DFT results

crystal & space group & system & method & remark & result & measured \\
\hline
tetragonal K$_{2}$SnCl$_{6}$ & - & under biaxial strain of +2.4% in the (001) plane & PBE & - & cell length a 7.374 Å; cell parameter along the c axis 10.31 Å; ρ 2.425 g/cm^3; average nearest-neighbor distance 2.662 Å; minimum first-shell distance around Sn 2.468 Å; longest Sn–neighbour distance in the first coordination sphere 2.482 Å & unstrained K2SnCl6 (P4/mnc): a = 7.058, c = 9.978 Å (diffraction); unstrained K2SnCl6 (cubic, Fm-3m): density 2.71 g/cm³ \\
IrWO5 & Amm2 & - & PBE & - & electronic DOS in a window of about ±0.2 eV centered on the Fermi energy 0.257 states/eV per atom & - \\
NiAs-type MnSb & P63/mmc & - & PBE & not the ground state & ρ 7.282 g/cm^3; average nearest-neighbor distance 2.734 Å; cell length a 4.044 Å; cell parameter along the c axis 5.690 Å; average distance from the Sb site to its 6 nearest neighbors 2.734 Å & density 6.9 g/cm³, a = 4.12, c = 5.784 Å (NiAs type) \\
CsW2S6 & Fd-3m & - & PET-MAD-S 1.6 (machine-learned potential) & - & K$_{0}$ 76 GPa & - \\
BaPbTi2O6 & Fm-3m & at 12 GPa & PBEsol & - & atomic volume 11.6 Å³ per atom & - \\
rhombohedral ordered Sn$_{0.5}$Si$_{0.5}$C & R3m, No. 160 & - & GW (G₀W₀@PBE) & - & calculated minimum direct band gap 2.868 eV & - \\
orthorhombic HfGeO$_{4}$ & Cmmm, No. 65 & - & SevenNet-l3i5 (machine-learned potential) & without LO-TO splitting & highest Γ-point phonon frequency 758 cm⁻¹ & - \\
NiAs-type CrSb & P6$_{3}$/mmc, No. 194 & relaxed from Pnma & AM05 & doubtful: it includes the strain energy of another functional's geometry & heat of formation 0.24 eV/atom & formation enthalpy -5.999 kJ/mol, or -0.03109 eV/atom (powder, 298 K, high-temperature direct synthesis calorimetry) \\
Cs2GeSnBr2Cl4 & I4/mmm & - & rev-vdW-DF2 & - & wavenumber of the lowest-lying optical phonon at the Brillouin zone centre (negative if imaginary) -70.82 cm⁻¹ & - \\
cubic ordered AlAs$_{0.75}$P$_{0.25}$ & P$\bar{4}$3m, No. 215 & - & PBE+D2 & - & calculated minimum direct band gap 1.296 eV & - \\
defect chalcopyrite CdIn$_{2}$Te$_{4}$ & I$\bar{4}$, No. 82 & [001] axis strained by +1.6%, remaining dimensions unchanged & LDA & - & reciprocal of the direction-averaged inverse hole effective mass 0.152 m_e & - \\
hexagonal B$_{2}$NSb & P$\bar{6}$m2, No. 187 & - & rev-vdW-DF2 & - & ρ 3.631 g/cm^3; average nearest-neighbor distance 1.943 Å; cell length a 3.365 Å; average distance from the Sb site to its 3 nearest neighbors 1.943 Å & - \\
cubic RuSi$_{2}$ & Fm$\bar{3}$m, No. 225 & - & LDA & - & electronic DOS in a window of about ±0.2 eV centered on the Fermi energy 0.726 states/eV per atom; average electron speed at the Fermi level 5.808 10⁵ m/s & - \\
monoclinic CdSnO$_{3}$ & C2/m, No. 12 & under biaxial strain of -1% in the (010) plane & HSE06@PBE & - & calculated minimum direct band gap 2.088 eV & unstrained CdSnO3 (Pnma): optical gap 3.0 eV (at an unstated temperature) \\
trigonal PbCd$_{2}$SSe$_{2}$ & P$\bar{3}$m1, No. 164 & - & revPBE & - & heat of formation -0.46 eV/atom & - \\
trigonal W$_{3}$PtS$_{2}$Se$_{6}$ & P3m1, No. 156 & - & PBE & - & electronic DOS in a window of about ±0.4 eV centered on the Fermi energy 0.230 states/eV per atom & - \\